Calculated properties

With r2SCAN, we obtain for Na2PbHgCl6 (R3) (+0.75% uniaxial strain along [1-100]) a strain energy of 0.091 meV/atom and a uniaxial stress (tension positive) of 0.146 GPa.
With r2SCAN, we obtain for Zn2HgCd3Se6 (P3m1) a harmonic average of the effective mass of holes over crystal directions of 0.254 m₀.
Experimentally, unstrained ZnS (4H, P63mc) has a band gap of 3.85 eV. With MVS, we obtain for 4H-ZnS (uniaxial ε_[11-20] = +2%, ε_⊥ = 0) a computed E_g of 3.28 eV.
Calculations on Pt3HfS8 (P-3m1) (at the lattice parameters of TiPt3S8) with rVV10 yield a lowest q = 0 optical phonon frequency ν_opt (minus sign if imaginary) of 24.76 cm⁻¹.
With HSE06, we obtain for ordered Hf0.5Ti0.5Ge (P2/m) an atomic volume of 17.4 Å³/atom.
With HSE06, we obtain for Al5GaP6 (P-4m2) (P = 4 GPa) a computed minimum direct band gap of 2.204 eV.
With r2SCAN, we obtain for AlBN2 (R3m) an atomic volume of 8.2 Å³/atom.
With HSE06, we obtain for V2ZrC2 (Immm) (at the lattice parameters of TiV2C2) a computed E_g of 0.00 eV.
Calculations on Ag4TiS4 (I-42m) with PBE0+SOC yield a computed E_g of 2.97 eV.
In the lab, unstrained AlAgS2 (chalcopyrite, I-42d) shows a density of 3.94 g/cm³. Calculations on AlAgS2 (R-3m) ((0001) biaxial strain, ε = -1%) with r2SCAN yield a lattice constant a of 3.490 Å, a unit-cell edge length c of 21.89 Å, a crystal density of 4.293 g/cc, an average nearest-neighbor distance ⟨d_NN⟩ of 2.366 Å, a d_min(Al–first shell) of 2.393 Å and a largest Al–ligand distance in the first coordination shell of 2.393 Å.
With PBEsol, we obtain for Au3CsSe2 (P-3m1) (remark: without LO-TO splitting) a highest-frequency Γ mode without LO–TO splitting of 246 cm⁻¹.
With HISS, we obtain for ordered Al0.25In0.5Ga0.25Te0.5Se0.25S0.25 (Cm) a computed E_g of 1.79 eV.
With HSE06, we obtain for InZnMg (P-62m) a D(E) averaged from about 0.2 eV below to about 0.2 eV above E_F of 0.276 states/eV per atom.
In experiments on GeCrTe3 (R-3), the ordered moment is 3 μB (layered van der Waals crystal, ferromagnetic, single crystal, for Cr, 10 K, magnetization). With TM, we obtain for GeCrTe3 (R-3) a largest atomic spin magnetic moment of 3.098 Bohr magnetons.
With HSE06, we obtain for La2Au3Si (Pmm2) a computed E_g of 0.00 eV.
With PET-OMat-S (machine-learned potential), we obtain for ordered Hg0.5Zn0.5SnSb2 (I-4) (P = 4.5 GPa) (remark: without LO-TO splitting) a highest-frequency Γ mode without LO–TO splitting of 208 cm⁻¹.
Calculations on TaAgAl2 (P4/mmm) with r2SCAN yield a D(E) averaged from about 0.2 eV below to about 0.2 eV above E_F of 0.243 states/eV per atom, a mean carrier speed at the Fermi energy of 6.306 10⁵ m/s, an orientationally averaged unscreened plasma frequency of 4.400 eV, an in-plane Drude plasma frequency of 4.547 eV, a directionally averaged resistivity–mean free path product of 18.35 10⁻¹⁶ Ω m² and a bulk resistivity × MFP, basal plane of 17.05 10⁻¹⁶ Ω m².
Calculations on NiMg3O4 (Pm-3m) (uniaxial strain ε = +1.5% along [110]) with SCAN+rVV10 yield a net spin moment of 0.00 μB per atom.
With SevenNet-0 (machine-learned potential), we obtain for MgBa3O (Pm-3m) (ε_biax = +2% in the (001) plane, all other strains zero) a strain energy of 6.375 meV/atom and a ⟨σ_∥⟩ (tension positive) of 1.332 GPa.
Calculations on LuScS2F2 (Imma) with PBE0+SOC yield a bulk modulus K of 122 GPa.
With r2SCAN, we obtain for Al6Zr2Y (P6/mmm) a crystal density of 4.253 g/cc, an average nearest-neighbor distance ⟨d_NN⟩ of 2.707 Å, a lattice constant a of 7.728 Å, a unit-cell edge length c of 3.270 Å and an avg. NN distance at the Zr site (14 neighbors) of 3.075 Å.
With PET-OMat-S (machine-learned potential), we obtain for SnNi4Dy (Cmmm) an atomic volume of 15.2 Å³/atom.
With LDA, we obtain for ordered ZrAgAl0.5Ga0.5 (P-6m2) a D(E) averaged from about 0.4 eV below to about 0.4 eV above E_F of 0.650 states/eV per atom.
With PET-OMat-S (machine-learned potential), we obtain for Cu2InGaSe3S (Cm) an arithmetic mean of the Voigt and Reuss shear moduli of 25.02 GPa, an aggregate Young's modulus Y (VRH) of 65.89 GPa, a Γ-point frequency of the computational cell's topmost phonon branch of 297.9 cm⁻¹, a ΔH_mix relative to Cu2InGaS4 (I-42m) and Cu2InGaSe4 (I-42m) of 3.035 meV/atom, a Voigt-Reuss-Hill Poisson ratio ν_VRH of 0.316 and a v_L (polycrystal) of 4.214 km/s.
With r2SCAN, we obtain for Mg2ZnCd3Se6 (P1) an atomic volume of 26.9 Å³/atom.
With MACE-MPA-0 (machine-learned potential), we obtain for Al2Mo3Fe (P3m1) (remark: not the ground state) an arithmetic mean of the Voigt and Reuss shear moduli of 56.69 GPa, an aggregate Young's modulus Y (VRH) of 153.2 GPa, a Γ-point frequency of the computational cell's topmost phonon branch of 296.9 cm⁻¹, a ΔH_mix relative to Fe2Al (P-3m1) and Mo2Al (P-3m1) of 83.95 meV/atom, a Voigt-Reuss-Hill Poisson ratio ν_VRH of 0.352 and a v_L (polycrystal) of 5.702 km/s.
Calculations on YNiGa2 (R-3m) with r2SCAN yield a crystal density of 6.634 g/cc, an average nearest-neighbor distance ⟨d_NN⟩ of 2.570 Å, a lattice constant a of 4.046 Å, a unit-cell edge length c of 15.21 Å and an avg. NN distance at the Ga site (6 neighbors) of 2.562 Å.
With r2SCAN, we obtain for MnTiBa2Se6 (P-3m1) ((0001) biaxial strain, ε = +0.75%) (remark: not the ground state) a D(E) averaged from about 0.2 eV below to about 0.2 eV above E_F of 0.205 states/eV per atom, a spin polarization near E_F of 41.32 %, a largest atomic spin magnetic moment of 3.287 Bohr magnetons, a strain energy of 0.796 meV/atom and a ⟨σ_∥⟩ (tension positive) of 0.683 GPa.
With PET-OMat-S (machine-learned potential), we obtain for ordered Ba0.25Sr0.5Ca0.25Se0.75S0.25 (Pm) a formation energy per atom of -2.02 eV atom⁻¹.
Calculations on Na4K4SOSe2 (I4mm) with LAK (remark: doubtful: the cell and its end members may not have kept one structure) yield a ΔH_mix relative to K2Na2SSe (P4mm) and K2Na2OSe (P4mm) of 0.849 meV/atom.
With r2SCAN, we obtain for ZnCaSrTe3 (Cmcm) a static dielectric constant κ of 13.2.
With HSE06, we obtain for CuMg3Ca2 (R-3m) a computed E_g of 0.00 eV.